When a (110)-oriented surface of orthorhombic PtCuO₂ (Pmna, no. 53) (film 4.9 angstroms in thickness) is calculated with MACE-MPA-0 (machine-learned potential), the specific surface energy is 1.1 J m-2. When a (010)-oriented surface of orthorhombic HfTiC₂ (Pmmn, no. 59) (film 4.5 angstroms in thickness) is calculated with DFT (PBEsol), the calculated E_g is 0.0 eV. We ran DFT (PBE) on rhombohedral InCu₃O₂ (R3̄m, no. 166) and found that its frequency of the lowest Γ-point optical mode (negative values denote imaginary frequencies) is 54.87 1/cm. When an ultrathin sheet of monoclinic Sn₄S₃Se₅ (Pm, no. 6) (2-layer-thick film) is calculated with HSE03, the calculated E_g (direct) is 1.360 eV. When a (110)-oriented surface of tetrataenite (NiFe) (film 5.2 angstroms in thickness) is calculated with r2SCAN meta-GGA, the net magnetization is 1.8 Bohr magnetons per atom. When neutral Ga_Au in fluorite-type AuGa₂ (supercell of 24 atoms) is calculated with r2SCAN meta-GGA, the avg. 1NN radial relaxation around the defect (+ outward, − inward) is 0.027 Å and the maximum host-atom displacement is 0.027 Å. When Hf_Ti (3-fold site) in Ti₃AlC₂ MAX phase (substituted fraction x = 1/24) is calculated with r2SCAN+rVV10, the ΔE_sub is 0.3 eV. When a (001)-oriented surface of orthorhombic TaNb₂Al₉ (Immm, no. 71) (film 5.7 angstroms in thickness) is calculated with r2SCAN meta-GGA, the specific surface energy is 2.2 J m-2. When an ultrathin sheet of CdCl2-type NiCl₂ (R3̄m, no. 166) (2-layer-thick film) is calculated with PBE+D3(BJ), the energy of cleavage is 0.2 J m-2. We ran DFT (PBEsol) on a (112̄0)-oriented surface of rhombohedral LaYSb₂ (R3̄m, no. 166) (film 4.5 angstroms in thickness) and found that its electron affinity is 3.4 eV. When Zr_Ta in tetragonal TiTaCo₆ (P4/mmm, no. 123) (substituted fraction x = 1/4) is calculated with DFT-LDA, the electronic density of states near the Fermi level (within about 0.4 eV) is 1.224 states/eV per atom. We ran DFT (PBEsol) on neutral Zr_Nb in orthorhombic ZrTiNbN₃ (Imm2, no. 44) (supercell of 30 atoms) and found that its electronic density of states near the Fermi level (within about 0.4 eV) is 0.391 states/eV per atom. When double perovskite Sr₂NiWO₆ (I4/m, no. 87) is calculated with mBJ, the highest spin moment of any atom is 1.791 μB. When it is measured, the ordered moment is 1.9 μB (tetragonal B-site ordered double perovskite, for Ni, 1.5 K, neutron powder diffraction). When Nb_Mo in hexagonal WMoS₂Se₂ (P6̄m2, no. 187) (substituted fraction x = 1/4) is calculated with PBE+D3(BJ), the ΔE_sub is -0.8 eV. We ran DFT (PBEsol) on orthorhombic CdSeO₃ (Pnma, no. 62) and found that its calculated E_g is 3.2 eV. When In4Al3GaAs4Sb4 (R3m) is calculated with PBEsol+D3(BJ) (remark: doubtful: it includes the strain energy of another functional's geometry), the ΔE_mix vs. R3m InGaAsSb and R3m InAlAsSb is 0.599 meV atom⁻¹. We ran revTPSS on Br_Te (site 4 of 4) in monoclinic SnGe₄STe₄ (Cm, no. 8) (substituted fraction x = 1/12) (remark: doubtful: it includes the strain energy of another functional's geometry) and found that its ΔE_sub is 0.3 eV. When an ultrathin sheet of 2H-TaS₂ (P6₃/mmc, no. 194) (layer number N = 1) is calculated with DFT-LDA, the energy of cleavage is 0.4 J m-2. When neutral Biᵢ in rhombohedral Li₂NbBiO₆ (R3, no. 146) (supercell of 40 atoms) is calculated with r2SCAN meta-GGA, the total spin moment per cell is 1 μB and the highest spin moment of any atom is 0.189 μB. When a (110)-oriented surface of B2 RbCl (film 13.7 angstroms in thickness) is calculated with PBEsol+D3, the ionization potential is 5.1 eV. We ran DFT-LDA on the (010) surface of Al4As3Sb (Cm) (10.3 Å film) and found that its electron affinity is 4.5 eV. When a (100)-oriented surface of tetragonal SnGeO₄ (I4̄m2, no. 119) (film 7.8 angstroms in thickness) is calculated with RPBE, the electron affinity is 4.9 eV. When an ultrathin sheet of NbS₂ is calculated with DFT (PBE), the length of lattice vector a is 3.374 Å and the geometric thickness (center to center of the outermost atoms) is 3.080 Å. We ran DFT (PBE) on a (0001)-oriented surface of 4H-Ag (P6₃/mmc, no. 194) (film 7.3 angstroms in thickness) and found that its specific surface energy is 0.7 J m-2. Measurements on Ag (Fm-3m) find a mean surface energy of 1.14 J/m².